Simulation summary

Calculations on monoclinic KHTe (P2$_{1}$/m) with vdW-DF3-opt2 yield a volume per atom of 29.5 A^3/atom.
With HSE06, we obtain for orthorhombic WTiSiGe (Pmm2) a DOS within ~0.2 eV of E$_{F}$ of 0.280 states/eV per atom.
With r2SCAN+D4, we obtain for trigonal CsGaPH (P3m1) a volume per atom of 22.7 A^3/atom.
Calculations on monoclinic Y$_{4}$Co$_{4}$InGa (C2/m) with WC yield a DOS within ~0.4 eV of E$_{F}$ of 0.977 states/eV per atom, a spin polarization near the Fermi level of -14.94 % and a largest on-site spin moment of 0.476 μB.
Calculations on cubic Ba$_{2}$ScSbO$_{6}$ (Fm-3m) ((001) in-plane biaxial strain of +1.5%) with N12 yield a volume per atom of 13.9 A^3/atom.
With PBEsol, we obtain for La2RuSe (P4/mmm) a DOS within ~0.2 eV of E$_{F}$ of 0.497 states/eV per atom, a G$_{VRH}$ of 31.10 GPa, an E$_{VRH}$ of 82.01 GPa, a stiffness matrix element C11 of 100.1 GPa, a stiffness matrix element C12 of 79.97 GPa and a stiffness matrix element C13 of 36.50 GPa.
Calculations on Sc3NiCu2 (Cmmm) with r2SCAN (remark: without LO-TO splitting) yield a maximum zone-center phonon frequency (no LO-TO splitting) of 243 cm^-1.
Calculations on trigonal BaCo$_{2}$F$_{6}$ (P-31m) (uniaxial strain ∥ [11-20]: +2.4%) with PBEsol (remark: without LO-TO splitting) yield a maximum zone-center phonon frequency (no LO-TO splitting) of 442 cm^-1.
Calculations on rhombohedral Cu$_{6}$TeSe$_{6}$ (R-3m) with PBEsol yield a volume per atom of 20.5 A^3/atom.
With PBEsol, we obtain for rock-salt SnTe (Fm-3m) (+2% biaxial strain in the (111) plane) a volume per atom of 31.4 A^3/atom. In the lab, unstrained SnTe (Fm-3m) shows a volume of 31.11 Å³/atom (diffraction).
Calculations on orthorhombic TaW$_{2}$MoSi$_{8}$ (Pmmm) with r2SCAN yield a computed E$_{gap}$ of 0.00 eV.
With r2SCAN+D3(BJ), we obtain for tetragonal iron monosulfide (P4/nmm) (uniaxial strain ∥ [100]: +2%) a DOS within ~0.2 eV of E$_{F}$ of 0.444 states/eV per atom, a Fermi-surface average of v$_{F}$ of 3.586 10⁵ m/s, a strain energy of 1.610 meV/atom and a uniaxial stress (+ tensile, − compressive) of 1.831 GPa.
Calculations on hexagonal La$_{2}$AuSi$_{3}$ (P-6m2) with PBEsol yield a formation energy from the elements of -0.82 eV/atom.
Calculations on orthorhombic V$_{2}$Ag$_{5}$Au$_{3}$ (Amm2) with AM05 (remark: doubtful: it includes the strain energy of another functional's geometry) yield a formation energy referenced to the I4/mmm phases of VAu$_{4}$ and VAg$_{4}$ of 21.39 meV/atom.
With PBEsol, we obtain for hexagonal MoRuGe (P-6m2) a DOS within ~0.2 eV of E$_{F}$ of 0.368 states/eV per atom, a Fermi-surface average of v$_{F}$ of 5.235 10⁵ m/s, a G$_{VRH}$ of 102.0 GPa, an E$_{VRH}$ of 270.0 GPa, a stiffness matrix element C11 of 448.8 GPa and a stiffness matrix element C12 of 271.1 GPa.
Calculations on CdSnPAs (I212121) (-1% biaxial strain in the (100) plane) with HSE06 yield a computed direct band gap of 0.751 eV, a strain energy of 1.512 meV/atom and an average in-plane normal stress (+ tensile, − compressive) of -0.846 GPa.
With LDA, we obtain for rhombohedral CaSrICl$_{3}$ (R3m) a mean clamped-ion dielectric constant of 3.266, an orientationally averaged refractive index in the long-wavelength limit of 1.807 and a refractive index difference n$_{e}$ − n$_{o}$ of -0.029.
With r2SCAN, we obtain for AgCuPS4 (I-4) (-4.5% biaxial strain in the (001) plane, other dimensions held) a mean nearest-neighbor separation of 2.124 Å, a smallest first-neighbour distance of silver of 2.455 Å and a maximum first-shell bond length around silver of 2.455 Å.
With r2SCAN, we obtain for cubic CuZn$_{3}$Te$_{4}$ (P-43m) ((110) in-plane biaxial strain of -2%) a volume per atom of 26.9 A^3/atom.
With WC, we obtain for rhombohedral CdZn$_{2}$S$_{2}$Se (R3m) a computed direct band gap of 0.594 eV.
Calculations on orthorhombic CsKPdI$_{4}$ (Pmmm) with TM yield a conduction-band effective mass of 0.69 m_e.
Calculations on tetragonal Hf$_{2}$AgNi$_{3}$Al$_{2}$ (P-4m2) with optB86b-vdW yield a volume per atom of 14.8 A^3/atom.
With PBEsol, we obtain for VWRuC (P-6m2) a DOS within ~0.2 eV of E$_{F}$ of 0.610 states/eV per atom, a G$_{VRH}$ of 129.6 GPa, an E$_{VRH}$ of 340.0 GPa, a stiffness matrix element C11 of 526.8 GPa, a stiffness matrix element C12 of 172.2 GPa and a stiffness matrix element C13 of 189.5 GPa.
Calculations on tetragonal CdHg$_{2}$Zn$_{2}$Se$_{5}$ (I-4m2) with PET-OMat-S (machine-learned potential) yield a lowest optical phonon frequency at Γ (imaginary shown as negative) of 23.54 cm^-1.